{"formula": "chalcopyrite CdGeAs2", "xc": "r²SCAN", "remark": "without LO-TO splitting", "highest zone-center phonon [cm⁻¹]": 262, "experiment": "highest zone-centre phonon = 273.7 cm⁻¹ (room-temperature micro-Raman)"}
{"formula": "ScBi2S4Br", "sg": "C2/m", "xc": "r²SCAN", "hole mass (harmonic mean over directions) [m_e]": 0.654}
{"formula": "cubic YCo4Ga", "sg": "F-43m, cubic", "xc": "SCAN", "magnetic moment [μB per atom]": 1.05, "experiment": "YCo4Ga (alloy, P6/mmm): saturation moment per atom = 0.7167 μB (4 K, magnetisation to 9 T)"}
{"formula": "trigonal MgLaNi2Zn2", "sg": "P-3m1, trigonal", "xc": "rev-vdW-DF2", "theoretical band gap [eV]": 0.00}
{"formula": "trigonal Y2PdAl6", "sg": "P-3m1, trigonal", "xc": "r²SCAN", "formation energy [eV per atom]": -0.59}
{"formula": "tetragonal AgTi4", "sg": "I4/mmm, tetragonal", "case": "shear strain of +3% between the [100] and [001] directions", "xc": "r²SCAN", "remark": "without LO-TO splitting", "highest zone-center phonon [cm⁻¹]": 251}
{"formula": "tetragonal MgIn2S4", "sg": "I-42m, tetragonal", "xc": "AM05", "remark": "doubtful: it includes the strain energy of another functional's geometry", "formation energy [eV per atom]": -0.74}
{"formula": "monoclinic GaAl3As3Sb", "sg": "Cm, monoclinic", "xc": "PET-OMat-S (machine-learned potential)", "lowest optical phonon at the zone centre (negative if imaginary) [cm⁻¹]": 55.29}
{"formula": "Zr3MoS4Se2Te2", "sg": "P1", "xc": "MS0", "magnetic moment [μB per atom]": 0.17}
{"formula": "orthorhombic Li2O", "sg": "Pnma, orthorhombic", "case": "biaxially strained by -1.2% in the (001) plane", "xc": "r²SCAN", "remark": "without LO-TO splitting", "highest zone-center phonon [cm⁻¹]": 695, "experiment": "unstrained Li2O (antifluorite, Fm-3m): highest zone-centre phonon = 520 cm⁻¹ (powder, Raman spectroscopy)"}
{"formula": "tetragonal PtPdNi2Si2", "sg": "P4mm, tetragonal", "case": "+0.8% strain applied along the [001] axis", "xc": "r²SCAN", "resistivity times mean free path, ρλ (along c) [10⁻¹⁶ Ω m²]": 34.33, "energy relative to the unstrained cell [meV/atom]": 0.698, "uniaxial stress, positive in tension [GPa]": 2.109}
{"formula": "tetragonal SrAg2PbS4", "sg": "I-42m, tetragonal", "case": "+1.5% strain applied along the [100] axis", "xc": "HSE06", "volume [Å³ per atom]": 24.0}
{"formula": "cubic MnTiF6", "sg": "Fm-3m, cubic", "case": "-2% strain applied along the [111] axis", "xc": "HSE06", "theoretical band gap [eV]": 3.95}
{"formula": "orthorhombic LuCoC2", "sg": "Amm2, orthorhombic", "xc": "SCAN+rVV10", "volume [Å³ per atom]": 11.1}
{"formula": "NiAs-type AlP", "sg": "P63/mmc", "case": "at 8 GPa", "xc": "r²SCAN", "density of states within about 0.2 eV of the Fermi level [states/eV per atom]": 0.112}
{"formula": "monoclinic MgFe2O3", "sg": "C2/m, monoclinic", "case": "at 1.5 gigapascals", "xc": "r²SCAN", "remark": "not the ground state", "volume [Å³ per atom]": 9.6}
{"formula": "NiSe2", "sg": "P-3m1", "case": "-2.4% biaxial strain in the (0001) plane", "xc": "HSE06+D3(BJ)", "volume [Å³ per atom]": 16.4, "experiment": "unstrained NiSe2 (Pa-3): volume = 17.67 Å³/atom (diffraction)"}
{"formula": "rhombohedral NaLuSb2O6", "sg": "R3, rhombohedral", "xc": "r²SCAN", "density [g/cm³]": 6.151, "mean distance to the nearest neighbour [Å]": 2.038, "lattice constant a [Å]": 5.546}
{"formula": "triclinic MgZnSn2P3Sb", "sg": "P1, triclinic", "xc": "HSE06", "theoretical band gap [eV]": 1.23}
{"formula": "rhombohedral Cu2TeBr6", "sg": "R-3, rhombohedral", "case": "+2.4% strain applied along the [1-100] axis", "xc": "HSE06+D3", "theoretical band gap [eV]": 2.42}
{"formula": "TiBiS2", "sg": "P-6m2", "case": "+3.6% shear strain between [11-20] and [0001]", "xc": "HSE06", "remark": "without LO-TO splitting", "highest zone-center phonon [cm⁻¹]": 408}
{"formula": "monoclinic Cs3RbCu2P2", "sg": "Pm, monoclinic", "xc": "HSE06", "theoretical smallest direct gap [eV]": 1.685}
{"formula": "monoclinic Na2Ga2O2SSe", "sg": "Pm, monoclinic", "case": "biaxially strained by +1% in the (001) plane", "xc": "LDA", "theoretical smallest direct gap [eV]": 2.187}
{"formula": "Sr4CaCdO6", "sg": "C2/m", "xc": "LDA", "electron effective mass [electron masses]": 0.38}
{"formula": "hexagonal HfTe2", "sg": "P6_3mc, hexagonal", "xc": "r²SCAN", "density of states within about 0.2 eV of the Fermi level [states/eV per atom]": 0.188}
{"formula": "monoclinic Ti2MoZr6N3", "sg": "C2/m, monoclinic", "case": "-3% strain applied along the [010] axis", "xc": "SOGGA11", "density of states within about 0.4 eV of the Fermi level [states/eV per atom]": 0.715, "energy relative to the unstrained cell [meV/atom]": 6.647, "uniaxial stress, positive in tension [GPa]": -3.812}
{"formula": "tetragonal LaBiO2Br2", "sg": "P4mm, tetragonal", "xc": "PET-OMAD-S (machine-learned potential)", "remark": "doubtful: it relaxed to a cell whose proportions differ from the given one's by over 8%", "bulk modulus [GPa]": 44}
{"formula": "orthorhombic Ca3In2Ge", "sg": "Cmmm, orthorhombic", "xc": "PET-MAD-S 1.6 (machine-learned potential)", "remark": "without LO-TO splitting", "highest zone-center phonon [cm⁻¹]": 205}
{"formula": "rhombohedral PtNiSi4", "sg": "R-3m, rhombohedral", "xc": "LDA", "formation energy [eV per atom]": -0.45}
{"formula": "K2YBiS4", "sg": "P2/m", "case": "+2.25% uniaxial strain along [100]", "xc": "PET-OMAD-S (machine-learned potential)", "energy relative to the unstrained cell [meV/atom]": 2.814, "uniaxial stress, positive in tension [GPa]": 1.566}
{"formula": "chalcopyrite CdSnAs2", "case": "biaxially strained by -0.8% in the (110) plane", "xc": "HSEsol", "theoretical band gap [eV]": 0.21, "experiment": "unstrained CdSnAs2 (chalcopyrite, I-42d): band gap = 0.26 eV (0 K)"}
{"formula": "orthorhombic Cu2MnSiSe2Te2", "sg": "Fmm2, orthorhombic", "xc": "LMBJ", "hole mass (harmonic mean over directions) [m_e]": 0.426, "largest spin moment on one atom [μB]": 4.219}